Crystal & Symmetry & System & experiment & Functional & Result \\
\hline
anhydrite (CaSO4) & - & (010) in-plane biaxial strain of -1.5% & - & PBEsol & maximum first-shell bond length around sulfur 1.482 Å; strain component in the direction normal to (010) 0.799 % \\
Ba2YInSe5 & Cmc21, #36 & (001) in-plane biaxial strain of +1.5% & unstrained Ba2YInSe5 (Cmc21): band gap 2.31 eV (powder, diffuse reflectance) & PBEsol & calculated Eg (direct) 1.028 eV \\
Sc2LuAlO6 & P-6m2, #187 & - & - & MACE-MPA-0 (machine-learned potential) & elastic constant C44 88.58 GPa; isotropic Poisson ratio (VRH) 0.321; speed of sound (longitudinal, polycrystalline) 6.828 km/s; polycrystalline shear wave velocity 3.508 km/s; elastic-constant Debye temperature TD 508.6 K \\
ordered In0.25Al0.75Sb & Pmm2, #25 & - & - & rSCAN & calculated Eg (direct) 1.163 eV \\